DFT results

We ran DFT (PBEsol) on ordered Ga$_{0.75}$Al$_{0.25}$P [R3m] (uniaxially strained by -0.8% along [0001]) and found that its cell volume per atom is 20.1 Å³/atom. When Pt$_{4}$NiPd$_{3}$Si$_{4}$ [I$\bar{4}$2m] is calculated with HSE06 hybrid DFT, the cell volume per atom is 14.0 Å³/atom. We ran r2SCAN+SOC on Sr$_{2}$MgSb$_{2}$ [Cmc2$_{1}$] (uniaxially strained by -0.8% along [001]) and found that its cell volume per atom is 34.2 Å³/atom. We ran PET-OMat-S (machine-learned potential) on LiZnP [P63mc] and found that its cell volume per atom is 15.3 Å³/atom. In experiments on LiZnP (F-43m), the volume is 16.08 Å³/atom (diffraction). We ran HSE06 hybrid DFT on RbGaBiH [P3m1] and found that its cell volume per atom is 28.1 Å³/atom. We ran OFR2 on RhCu$_{4}$ [I4/m] and found that its cell volume per atom is 11.9 Å³/atom. We ran r2SCAN meta-GGA on CaMg2AsP [P-3m1] (2 + 2 superlattice) and found that its cell volume per atom is 22.4 Å³/atom. When Ta$_{2}$CSe$_{2}$ [C2/m] is calculated with HSE06+D3(BJ), the cell volume per atom is 16.2 Å³/atom.